Calculated properties

crystal & space group & system & functional & computed direct band gap [eV] & experiment \\
\hline
NbS$_{2}$Cl$_{2}$ & C2/m & based on the r²SCAN-rVV10 crystal structure & HISS & 2.83 & - \\
cotunnite-type tin dichloride & Pnma & - & rVV10 & 3.26 & band gap 3.9 eV \\
Cs1 O12 Se2 Ta3 & #164 & on the r2SCAN structure & GLLB-SC & 5.10 & - \\
karrooite (magnesium dititanate) & - & at the r2SCAN geometry & HSE06 & 4.54 & band gap 3.6 eV (298 K) \\
lithium calcium aluminium fluoride (LiCAF) & - & - & vdW-DF-cx & 8.03 & band gap 12.65 eV (single crystal, synchrotron VUV reflection and luminescence excitation spectra) \\
ordered Ba$_{0.5}$Sr$_{0.5}$TiO$_{3}$ & Fm$\bar{3}$m & at the r2SCAN geometry & TASK & 2.60 & Ba0.5Sr0.5TiO3 (alloy, Pm-3m): smallest direct gap 3.96 eV (film, optical transmittance) \\
stibnite Sb2S3 & Pnma & - & HSE06 & 2.08 & smallest direct gap 1.72 eV (single crystal, direct, optical absorption) \\
marcasite-type ruthenium diantimonide & - & - & B3LYP & 1.30 & smallest direct gap 0.79 eV (orthorhombic marcasite-type, single crystal, along c, infrared reflectivity) \\